According to LDA, MgPb₃O₄ in #107 (+0.75% biaxial strain in the (001) plane) has an average volume per atom of 18.0 Å³/atom.
According to GGA-PBE, ordered Mg₀.₂₅Cd₀.₅Zn₀.₂₅O in #47 has an average volume per atom of 12.1 Å³/atom.
According to r²SCAN, α-Ga2O3 in R-3c (-2.4% biaxial strain in the (0001) plane) has an average volume per atom of 9.4 Å³/atom. As measured, unstrained Ga2O3 (C2/m) has a volume of 10.44 Å³/atom (273 K, diffraction).
At the LDA level, Ba₃W₂O₉ in #167 shows an average volume per atom of 14.2 Å³/atom. In experiments on it, the volume is 14.80 Å³/atom (diffraction).
At the GGA-PBE level, ordered In₀.₅Al₀.₅Sb in #160 (at 0.5 GPa) shows an average volume per atom of 32.8 Å³/atom.
At the optB88-vdW level, CdSnS₂ in #187 shows an average volume per atom of 31.2 Å³/atom.
According to r2SCAN+SOC, vacancy-ordered double perovskite cesium tin(IV) chloride in #225 has an average volume per atom of 32.0 Å³/atom. As measured, it has a volume of 30.78 Å³/atom (diffraction).
According to GGA-PBE, HfSn2O6 in P-3m1 has an average volume per atom of 11.2 Å³/atom.